First-principles data

We ran vdW-DF-C09 on a (11-20)-oriented surface of rhombohedral AgCuLi4Sb2 [R3m, rhombohedral] (4.6-Å-thick slab) (remark: doubtful: it includes the strain energy of another functional's geometry) and found that its E_surf is 0.76 J/m².
We ran PBE+D3(BJ) on an As_Se center (site 1 of 3) in monoclinic Bi2S3Sb2Se3 [Cm, monoclinic] (1/9 substitution) and found that its substitution energy E_sub is 1.32 eV.
We ran PBE+D3(BJ) on trigonal AlSbSe3 [P3m1, trigonal] and found that its a-axis lattice constant is 3.927 Å and its length of lattice vector c is 9.760 Å.
When a V_S^0 center in rhombohedral In2SSi [R3m, rhombohedral] (calculated in a cell of 28 atoms) is calculated with r2SCAN, the density of states within about 0.4 eV of the Fermi energy is 0.266 states/eV per atom.
When the (001) surface of YNbO4 [P2/c] (10.5 Å film) is calculated with HSE06@PBE, the calculated lowest direct bandgap is 5.614 eV. In experiments on bulk YNbO4 (C2/c), the optical gap is 4.4 eV (luminescence excitation spectrum).
When α-strontium disilicide is calculated with AM05 (remark: doubtful: it includes the strain energy of another functional's geometry), the E_f is -0.45 eV atom⁻¹. Measurements on SrSi2 (I41/amd) find a formation enthalpy of -120.9 kJ/mol (298 K, Knudsen effusion mass spectrometry and weight loss).
When monoclinic AsMgO6V [Cm, monoclinic] is calculated with PBEsol (remark: doubtful: the cell and its end members may not have kept one structure), the formation energy referenced to the C2/m phases of MgV2O6 and MgAs2O6 is -16.92 meV atom⁻¹.
When a Mn_Ni^0 center (site 2 of 2) in rhombohedral MnNi6O8 [R-3m, rhombohedral] (calculated in a cell of 30 atoms) is calculated with PBE (remark: doubtful), the calculated HOMO-LUMO gap is 0.188 eV and the calculated maximum gap around the Fermi energy is 0.239 eV.
We ran PBE on a (100)-oriented surface of orthorhombic ordered TiSe0.5S0.5 [Imm2, orthorhombic] (8.4-Å-thick slab) and found that its work function Φ is 3.77 eV.
When tetragonal C2TiV [P4/mmm, tetragonal] is calculated with PET-OMAD-S (machine-learned potential), the E_f is -0.74 eV atom⁻¹.
We ran WC on a Sb_Sn^0 center in trigonal CdSb2Sn [P3m1, trigonal] (calculated in a cell of 36 atoms) and found that its density of states within about 0.4 eV of the Fermi energy is 0.302 states/eV per atom.
We ran HSE06 on monoclinic ordered Ge0.25Si0.75 [P21/m, monoclinic] and found that its calculated lowest direct bandgap is 0.911 eV.
We ran LDA on an In_Zn center in zinc-blende ZnS [F-43m, cubic] (1/16 substitution) and found that its substitution energy E_sub is 2.02 eV.
We ran PBEsol on a Ge_i^0 center in rhombohedral ordered Ge0.75Si0.25 [R3m, rhombohedral] (calculated in a cell of 28 atoms) and found that its maximum host-atom displacement is 0.291 Å.
We ran PBE+D3(BJ) on WNbSe2Te2 [P3m1] and found that its density of states within about 0.4 eV of the Fermi energy is 0.468 states/eV per atom.
We ran PBE on the (010) surface of LiInSe2 [Pna21] (4.3 Å film) and found that its E_surf is 0.31 J/m².